Simulation summary

crystal  symmetry  case  theory  remark  result  measured
WPdNi6  P4/mmm  -  PET-OMat-S (machine-learned potential)  -  lowest zone-center optical phonon frequency (negative if imaginary) 114.6 1/cm  -
Pd2MnGa  Fm-3m  at 20 GPa  WC  -  net spin moment 1.0 Bohr magnetons per atom  -
perovskite KTaO3  -  -  PBEsol  -  calculated bandgap 2.1 eV  band gap = 3.5 eV (powder, diffuse reflectance)
BaSrScSbO6  R3  -  AK13  -  electron effective mass m* 0.58 mₑ  -
U3O8  Cmmm  +2.25% equibiaxial strain in (010)  PBEsol  -  net spin moment 0.2 Bohr magnetons per atom  -
Co4Pt5Cu  P4/mmm  (001) plane strained biaxially by +3%, remaining dimensions unchanged  PBEsol  doubtful  MAE per atom (> 0 for easy axis) 0.160 meV/atom; magneto-crystalline anisotropy energy (MAE) per volume (positive values favour an easy axis) 1.863 MJ/m³  -
BaAg4Sn  F-43m  -  r²SCAN  -  formation energy from the elements -0.2 eV per atom  -
C28H16S2  P21/c  P = 1.5 GPa  HSE06+D3(BJ)  -  calculated lowest direct band-gap energy E_dir 2.754 eV  -
LaCa6  R-3  -  HSE06  -  formation energy from the elements 0.1 eV per atom  -
Sc2Ti2Ir3  R-3m  -  PET-MAD-S 1.6 (machine-learned potential)  -  incompressibility 138 GPa  -
Y2WMoSi2C  Cm  uniaxially strained by -2% along [001]  SOGGA11  -  DOS within ~0.2 eV of EF 0.287 states/eV per atom; energy relative to the unstrained structure 3.817 meV/atom; uniaxial stress (+ tensile, − compressive) -3.239 GPa  -
Be2Ge2P3Sb  C2  -  r²SCAN  -  average nearest-neighbor distance at the 4-coordinate Sb site 2.492 Å  -